Simulation summary

r²SCAN run on TiNi2Si3 (space group I4/mmm) finished: mean atomic volume = 13 Å^3/atom
r2SCAN+rVV10 run on monoclinic C₇H₆Br₂N₄Zn (space group No. 14) finished: mean atomic volume = 13 Å^3/atom
r²SCAN run on monoclinic Cl1 Gd1 O3 Ti1 (space group No. 12) finished: mean atomic volume = 15 Å^3/atom
r2SCAN+rVV10 run on orthorhombic Cu1 Fr1 Gd2 S4 (space group No. 63) finished: mean atomic volume = 25 Å^3/atom
r²SCAN run on Sr2Au2Ga3 (space group C2/m) finished: mean atomic volume = 25 Å^3/atom
r²SCAN run on Hf3TaV8 (space group P3m1) finished: mean atomic volume = 16 Å^3/atom
r²SCAN run on tetragonal Cs1 In2 Pb2 Rb1 (space group No. 99) finished: mean atomic volume = 39 Å^3/atom
r2SCAN+U run on triclinic Mn1 O6 Sc2 V1 (space group No. 1) finished: mean atomic volume = 11 Å^3/atom
r²SCAN run on tetragonal Cu1 Mg2 Sc1 (space group No. 139) finished: mean atomic volume = 20 Å^3/atom
r²SCAN run on orthorhombic Ag1 La2 Rh2 (space group No. 71) finished: mean atomic volume = 22 Å^3/atom
r²SCAN run on Gd3AsSe2 (space group Immm) finished: mean atomic volume = 25 Å^3/atom
r2SCAN+rVV10 run on monoclinic Ag1 Cl4 Rb1 Zn1 (space group No. 11) finished: mean atomic volume = 26 Å^3/atom
r²SCAN run on rhombohedral Bi1 Mg2 Pd4 Sb1 (space group No. 166) finished: mean atomic volume = 18 Å^3/atom
r2SCAN+rVV10 run on triclinic C₁₆H₁₇NO₂ (space group No. 2) finished: mean atomic volume = 8 Å^3/atom
r2SCAN+rVV10 run on triclinic C₁₅H₁₁ClO₂ (space group No. 2) finished: mean atomic volume = 10 Å^3/atom
r2SCAN+rVV10 run on cubic Au3 Nd3 Sb4 (space group No. 220) finished: mean atomic volume = 25 Å^3/atom
r2SCAN+rVV10 run on Ba2N2Te (space group C2/c) finished: mean atomic volume = 28 Å^3/atom
r²SCAN run on W3MoCr4 (space group P4/mmm) finished: mean atomic volume = 14 Å^3/atom
r2SCAN+rVV10 run on Ra2BiAt (space group R-3m) finished: mean atomic volume = 52 Å^3/atom
r²SCAN run on monoclinic Cd2 Na3 S6 Sb1 (space group No. 12) finished: mean atomic volume = 21 Å^3/atom
r2SCAN+rVV10 run on C9H11NOS (space group P-1) finished: mean atomic volume = 9 Å^3/atom [experiment: volume 10.15 Å³/atom (296 K, diffraction)]
r²SCAN run on monoclinic Fe1 Mg13 (space group No. 12) finished: mean atomic volume = 22 Å^3/atom
r²SCAN run on Na2RuCl6 (space group P21/c) finished: mean atomic volume = 24 Å^3/atom
r²SCAN run on orthorhombic Cr1 Sb2 Ti8 (space group No. 71) finished: mean atomic volume = 17 Å^3/atom
r2SCAN+rVV10 run on monoclinic Br3 Li1 Zn1 (space group No. 11) finished: mean atomic volume = 27 Å^3/atom
r²SCAN run on cubic K2 O6 Ru1 U1 (space group No. 225) finished: mean atomic volume = 14 Å^3/atom
r2SCAN+U run on tetragonal Ba1 Co1 Cu1 O5 Y1 (space group No. 99) finished: mean atomic volume = 13 Å^3/atom
r²SCAN run on orthorhombic Ho1 Pt2 Si1 (space group No. 62) finished: mean atomic volume = 17 Å^3/atom
r2SCAN+rVV10 run on monoclinic Bi1 La5 Te5 (space group No. 12) finished: mean atomic volume = 37 Å^3/atom
r²SCAN run on rhombohedral As8 Au3 Ni1 (space group No. 148) finished: mean atomic volume = 19 Å^3/atom
r²SCAN run on tetragonal Mg1 Pt2 Sb2 Ti1 (space group No. 122) finished: mean atomic volume = 20 Å^3/atom
r²SCAN run on orthorhombic Al1 Au8 In2 (space group No. 71) finished: mean atomic volume = 19 Å^3/atom